We ran HSE on neutral Li_i in Li2MnTeO6 (C2, No. 5) (30 atoms per supercell) and found that its calculated maximum bandgap in the neighbourhood of the Fermi energy is 1.419 eV, its calculated electronic gap between occupied and empty levels is 1.252 eV, its total spin moment ms of the cell is 8 μB and its largest local spin magnetic moment μ_spin is 2.727 μB.
When a two-dimensional crystal of ZrSe2I2 is calculated with GGA-PBEsol, the ionization potential is 5.78 eV.
In the lab, GeSe2 (P21/c) shows a formation enthalpy of -102 kJ/mol (by combustion calorimetry in fluorine). When germanium diselenide (P41212, No. 92) is calculated with HSE, the heat of formation is -0.25 eV/atom.
When C_N (site 1 of 6) in Ga2B5N6P (R3m, No. 160) (C doping level: 16.7%) is calculated with r²SCAN, the DOS near EF (about ±0.4 eV) is 0.112 states/eV per atom.
When Ge_Al in In5Al (Fmmm, No. 69) (1-in-4 replacement) is calculated with PET-MAD-S 1.6 (machine-learned potential) (remark: doubtful), the substitutional energy is 0.17 eV.
We ran HSE on a neutral Al vacancy (site 3 of 4) in Sc2GaAl5N8 (Cm) (32-atom cell) and found that its calculated maximum bandgap in the neighbourhood of the Fermi energy is 1.553 eV, its calculated electronic gap between occupied and empty levels is 1.488 eV, its total spin moment ms of the cell is 1 μB and its largest local spin magnetic moment μ_spin is 0.512 μB.
We ran HLE16 on C16N8H48BrCl3 (P1) and found that its electron effective mass is 1.42 m_e.
When a (100)-oriented ZrNi2Al5 surface (I4/mmm, No. 139) (6.0 Å thick film) is calculated with GGA-PBEsol, the DOS near EF (about ±0.2 eV) is 0.438 states/eV per atom.
We ran rMS-RPBEl on a neutral Cu vacancy (site 5 of 6) in Mg3Cu8Zn (Cm) (36-atom cell) and found that its DOS near EF (about ±0.4 eV) is 0.358 states/eV per atom.
When neutral Vac_V (8-fold site) in Ta3V7Ge6 (P-62m, No. 189) (32 atoms per supercell) is calculated with r²SCAN, the average nearest-neighbor outward relaxation at the defect site is -0.072 angstrom and the maximum displacement of a host atom from its unrelaxed position is 0.093 angstrom.
We ran r²SCAN on a (0001)-oriented Mg4PdAu2 surface (R-3m, No. 166) (7.3 Å thick film) (remark: doubtful) and found that its DOS near EF (about ±0.2 eV) is 0.393 states/eV per atom.
When iron digermanide (I4/mcm, No. 140) is calculated with PBEsol+DMFT, the max. long-lived d moment (PM state) is 0.914 μB and the highest instantaneous on-site magnetic moment of the d electrons is 1.890 μB.
When neutral V_Ir (next to 12 Ir) in Ir7In (Fm-3m, No. 225) (32 atoms per supercell) is calculated with r²SCAN, the average nearest-neighbor outward relaxation at the defect site is 0.010 angstrom and the maximum displacement of a host atom from its unrelaxed position is 0.010 angstrom.
We ran GW (G0W0@r²SCAN) on P_N (6-fold site) in ordered Mg2.5Zn0.5N2 (Pmmn, No. 59) (1-in-16 replacement) and found that its calculated maximum bandgap in the neighbourhood of the Fermi energy is 1.955 eV and its calculated electronic gap between occupied and empty levels is 1.955 eV.
We ran N12 on neutral P_Ni in YNiP (P63/mmc, No. 194) (36 atoms per supercell) and found that its DOS near EF (about ±0.4 eV) is 0.513 states/eV per atom.
When a (010)-oriented potassium nitrite surface (P21/c, No. 14) (14.3 Å thick film) is calculated with r²SCAN, the ionization potential is 5.30 eV.